Simulation summary

We ran LDA on PbSiGe2 (100) (Pmn21) (8.4 Å thick film) and found that its calculated lowest direct bandgap is 0.294 eV.
We ran GGA-PBEsol on CsRbSnCl6 (F-43m) and found that its average volume per atom is 30 Å3/atom.
We ran GGA-PBEsol on the (110) facet of NbAs2 (niobium diarsenide) (C2/m) (9.3 Å thick film) and found that its calculated energy band gap is 0.0 eV. As measured, bulk NbAs2 (C2/m) has a band gap of 0 eV (a metal, no gap).
We ran PW91 on a neutral cadmium antisite on the magnesium site in MgCdHgZnTe4 (I-4) (supercell of 32 atoms) and found that its calculated widest DOS gap near the Fermi level EF is 0.796 eV and its calculated gap between the highest occupied and lowest unoccupied levels is 0.796 eV.
We ran GGA-PBE on FeNiB2 (Pmn21) (remark: doubtful) and found that its DOS within ~0.2 eV of EF is 0.267 states/eV per atom.
When SnGeSb4Te5S3 (Cm) is calculated with rev-vdW-DF2, the E_form is -0.2 eV atom⁻¹.
We ran rVV10 on the (010) surface of BiSb (P21/m) (4.5 Å film) (remark: doubtful: it includes the strain energy of another functional's geometry) and found that its surface energy is 0.4 J/m².
When a 2D slab of Zn2Sn2Se3Te3 (Cm) (N = 2 layers) is calculated with PBE+D3(BJ), the average distance from each atom to its closest neighbor is 2.597 angstrom, the height difference Δz between the highest and lowest atoms is 12.58 angstrom and the average spacing between adjacent layers is 7.154 angstrom.
When a neutral native oxygen interstitial in β-yttrium pyrosilicate (C2/m) (supercell of 33 atoms) is calculated with GGA-PBE, the greatest distance moved by any host atom is 0.462 angstrom.
We ran optB86b-vdW on a slab model of the (10-10) surface of Ta2NbP3 (film thickness ca. 10 Å, Miller–Bravais indices {11-20} in the underlying hexagonal lattice) and found that its DOS within ~0.2 eV of EF is 0.473 states/eV per atom.
When ordered Si0.25Ge0.75 (010) (Imm2) (19.6 Å layer with hydrogen surface passivation) is calculated with LDA, the calculated energy band gap is 0.2 eV.
We ran SevenNet-0 (machine-learned potential) on a neutral oxygen interstitial in GaB6As (C2) (32-atom supercell, elemental reference states) and found that its defect formation enthalpy ΔHf is -1.6 eV.
We ran rVV10 on Ge2Ga2Te5 (P-3m1) and found that its E_form is -0.1 eV atom⁻¹.
We ran HSE06@PBE on a 2D slab of SnGeSeTe (Pmc21) (N = 3 layers) (remark: doubtful) and found that its ionization potential is 4.5 eV.
When ordered Zr0.5Ti0.5O2 (100) (C2/m) (5.1 Å thick film) is calculated with GGA-PBEsol, the ionization potential is 6.0 eV.
When Cd2Hg2Zn4P4Br3Cl (Fmm2) is calculated with GGA-PBEsol, the density is 5.259 g/cm3, the average distance from each atom to its closest neighbor is 2.420 angstrom, the lattice parameter a is 8.159 angstrom, the unit cell dimension b is 17.37 angstrom, the cell parameter along the c axis is 11.46 angstrom and the average distance between Br and its 2 nearest neighbours is 2.649 angstrom.
When L10 NiFe (101) (P4/mmm) (6.2 Å thick film) is calculated with GGA-PBE, the DOS within ~0.2 eV of EF is 0.928 states/eV per atom, the spin polarization around the Fermi energy is -65.88 % and the largest on-site spin moment is 2.809 μ_B.
When a neutral phosphorus vacancy in ordered InP0.5Sb0.5 (R3m) (supercell of 28 atoms) is calculated with GGA-PBEsol, the DOS within ~0.4 eV of EF is 0.283 states/eV per atom.
When As substituting for S in a sheet of Al4Te2SeS (1 in 4) is calculated with GGA-PBEsol, the calculated widest DOS gap near the Fermi level EF is 1.163 eV and the calculated gap between the highest occupied and lowest unoccupied levels is 0.104 eV.
We ran GGA-PBEsol on Ge substituting for Sb in Hf3W3Sb2 (R32) (12.5% Ge) and found that its lattice parameter a is 7.404 angstrom, its cell parameter along the c axis is 9.128 angstrom, its mean distance between the dopant and its 12 nearest neighbours is 2.886 angstrom and its atomic volume change ΔΩ/Ω0 is -0.796 %.
We ran r²SCAN on orthorhombic magnesium silicon nitride (Pna21) and found that its lattice parameter a is 5.269 angstrom, its unit cell dimension b is 6.447 angstrom, its cell parameter along the c axis is 4.982 angstrom, its density is 3.156 g/cm3, its average distance from each atom to its closest neighbor is 1.821 angstrom and its smallest interatomic separation is 1.732 angstrom. As measured, it has a = 5.272, b = 6.473, c = 4.986 Å (300 K, time-of-flight neutron powder diffraction, on the paper's own axes) and a density of 3140 kg/m³ (ceramic, 300 K).
We ran GGA-PBEsol on Co6Pd (100) (C2/m) (3.9 Å thick film) and found that its surface energy is 3.0 J/m².
When Pb3S2Se (P-3m1) is calculated with GGA-PBEsol (remark: doubtful: the gap is so narrow that the bands may be inverted), the electron band mass is 0.10 m0.
We ran SevenNet-l3i5 (machine-learned potential) on chlorine incorporated on the selenium sublattice in CdHgSeTe (R3m) (substitution level 1/7) and found that its substitutional energy is -0.4 eV.
When a neutral Se vacancy (site 1 of 4) in TaMoSe4 (Cm) (36-atom cell, from the pure elements) is calculated with LDA (remark: doubtful: it includes the strain energy of another functional's geometry), the defect formation enthalpy ΔHf is 3.1 eV.
When Ga3PAs2 (Imm2) is calculated with HSE06@PBE, the calculated lowest direct bandgap is 1.736 eV.
We ran r²SCAN on boron incorporated on the carbon sublattice in Hf2CSn MAX phase (P63/mmc) (substitution level 1/8) (remark: doubtful) and found that its DOS within ~0.4 eV of EF is 0.304 states/eV per atom.
When a neutral carbon interstitial in Cu2FeSnSe4 (CFTSe) (I-42m) (supercell of 32 atoms) is calculated with HSE, the largest on-site spin moment is 3.439 μ_B.
We ran HSE03 on a (001) film of YN (about 7 Å thick, with Sc for the outermost Y) and found that its ionization potential is 4.3 eV.
We ran PET-OMat-S+D3(BJ) (machine-learned potential) on YBiSSe2 (R3m) and found that its bulk modulus B is 31 GPa.
When a neutral tellurium vacancy (next to 3 Mo) in MoVS2Te2 (P3m1) (24-atom supercell, elemental reference states) is calculated with LDA (remark: doubtful: it includes the strain energy of another functional's geometry), the defect formation enthalpy ΔHf is 2.4 eV.
We ran AM05 on Ga2AlInO6 (Cm) (remark: doubtful: the reference from which the result counts may be unsound) and found that its ΔH_mix relative to GaAlO3 (Cm) and GaInO3 (Cm) is 1.330 meV/atom.